First-principles data

* Sc₄SnSe₇ (P3̄m1): rVV10 volume per atom 25.4 Å3/atom
* Zn₃CdS₃Te (P3m1): DFT (r2SCAN) volume per atom 23.2 Å3/atom
* KRbBr2F2 (I4mm): r²SCAN+D4 volume per atom 25.0 Å3/atom
* LaScO3 (P21/m): DFT (PBEsol) volume per atom 15.6 Å3/atom [measured: LaScO3 (Pnma): volume = 13.31 Å³/atom (diffraction)]
* Lu2S2BrI (Pmm2): HSE06+D3 volume per atom 31.3 Å3/atom
* In4GaP4As (I-4m2), at 1 GPa: PET-OMat-S (machine-learned potential) volume per atom 25.4 Å3/atom
* ZnMgO₂ (I4₁/amd), 7.5 GPa: PBEsol+U volume per atom 8.7 Å3/atom
* Sn₃S₂Se₄ (P3̄m1), +3% (0001) biaxial strain: PET-OMAD-S+D3(BJ) (machine-learned potential) (remark: doubtful: it relaxed to a cell whose proportions differ from the given one's by over 8%) volume per atom 22.8 Å3/atom